Task: estimate the r²SCAN+rVV10 result for BN in P-6m2, hexagonal (biaxially strained by +1.6% in the (0001) plane).
Answer: calculated bandgap energy 4.77 eV
As measured, unstrained BN (P-6m2) has an optical gap of 6.04 eV (deep-UV cryogenic micro-photoluminescence of the exciton).

Q: What does PBE give for Ni2AlFe in P4/mmm?
A: The average DOS within approximately ±0.2 eV of the Fermi level is 0.790 states/eV per atom, the avg. Fermi velocity v_F is 3.161 10⁵ m/s, the spin polarization near the Fermi level is -51.88 % and the largest local spin magnetic moment μ_spin is 2.765 Bohr magnetons.

Q: What does EAM (force field) give for Co9Ta2Ti in P4/mmm, tetragonal?
A: The elastic modulus C44 is 103.9 GPa, the Poisson's ratio (Voigt–Reuss–Hill average) is 0.336, the polycrystalline P-wave velocity is 5.290 km s⁻¹, the shear sound speed (polycrystalline) is 2.630 km s⁻¹ and the θ_D from the mean sound velocity is 379.2 K.

Q: What does r2SCAN give for Zn2NaBO3F2 in R32, rhombohedral (5 GPa)?
A: The volume is 11.3 A^3/atom.

Task: estimate the r²SCAN+rVV10 result for SnZnO3 in R3m, rhombohedral (biaxially strained by +1.2% in the (0001) plane).
Answer: E(ε) − E(0) 2.284 meV atom⁻¹ and mean in-plane stress σ_∥ (positive = tensile) 2.759 GPa

Q: What does PBEsol give for CeB3C3 in R3m, rhombohedral (remark: doubtful)?
A: The average DOS within approximately ±0.2 eV of the Fermi level is 0.531 states/eV per atom and the spin polarization near the Fermi level is 19.51 %.

Q: What does LDA give for a free-standing 2D crystal of NbAlAs2Br2 (+1.6% in-plane biaxial strain) (remark: doubtful)?
A: The VBM depth below vacuum is 5.78 eV.

Task: estimate the r2SCAN result for L12 AlPt3.
Answer: average DOS within approximately ±0.2 eV of the Fermi level 0.653 states/eV per atom and avg. Fermi velocity v_F 3.988 10⁵ m/s

Q: What does PET-OMAD-S (machine-learned potential) give for Sc2CaSi2 in P4mm, tetragonal?
A: The volume is 28.9 A^3/atom.

Q: What does MACE-MPA-0 (machine-learned potential) give for HgZnSSe in Pmm2, orthorhombic (biaxially strained by -3% in the (001) plane)?
A: The volume is 24.6 A^3/atom.

Task: estimate the WC result for face-centered cubic Co ([111] axis strained uniaxially by +1%).
Answer: average DOS within approximately ±0.2 eV of the Fermi level 1.125 states/eV per atom, avg. Fermi velocity v_F 3.858 10⁵ m/s, spin polarization near the Fermi level -73.46 %, largest local spin magnetic moment μ_spin 1.734 Bohr magnetons, E(ε) − E(0) 1.164 meV atom⁻¹ and tension-positive uniaxial stress 4.064 GPa
Experiment gives Co (cubic close-packed (fcc), nanocrystalline, Fm-3m) an ordered moment of 1.8 μB (film, 21.6 nm, for Co, 300 K, SQUID magnetometry).

Task: estimate the WC result for Au in Fm-3m.
Answer: average DOS within approximately ±0.4 eV of the Fermi level 0.273 states/eV per atom